First-principles data

N1 O1 Sb1 [No. 24] by DD-r2SCANH -> calculated smallest direct gap 4.050 eV
β-V2O5 by r2SCAN+D3(BJ) -> lattice constant a 6.257 Å, lattice constant b 3.549 Å, lattice constant c 7.042 Å, density 3.863 g/cm³, mean distance to the nearest neighbour 1.698 Å, β of the conventional cell 90.32 °; vs measured: a = 7.102, b = 3.567, c = 6.274 Å (powder X-ray diffraction, on the paper's own axes); V2O5 (rhombic, Pmmn): density = 3.357 g/cm³ (291 K)
Al2 Co3 [No. 123], +1.5% biaxial strain in the (001) plane by MEAM (force field) -> energy relative to the unstrained cell 4.078 meV/atom, mean in-plane stress, positive in tension 3.630 GPa
Al1 Ca1 Ir1 Ti1 [No. 93] by r2SCAN+rVV10 (remark: doubtful: it includes the strain energy of another functional's geometry) -> energy of formation -0.38 eV/atom
O3 W1 [No. 113] by HSE06@PBE -> calculated band gap 2.81 eV; vs measured: O3 W1 (P21/c): band gap = 2.6 eV (bulk)
Li3MgCd4 [P-4m2] by DFT (PBEsol) -> volume 18.5 Å³/atom
Al1 Nb2 Ru4 Ti1 [No. 166], +2% biaxial strain in the (0001) plane by HSE06 hybrid DFT -> volume 15.0 Å³/atom
Ta5 W3 [No. 123], -0.8% uniaxial strain along [001] by TASK -> calculated band gap 0.00 eV
Cs3RbSe2 [I-42d] by DFT-LDA (remark: doubtful) -> hole mass (harmonic mean over directions) 2.753 m_e
Ti17O47 [P2/m] by HSE06 hybrid DFT -> largest spin moment on one atom 1.024 μB
Au3 Mn2 [No. 139] by DFT (PBEsol) (remark: doubtful) -> lattice constant c 14.48 Å
Te [No. 76] by HSE06+D3(BJ) -> calculated band gap 0.62 eV; vs measured: Te (hexagonal, P3121): band gap = 0.33 eV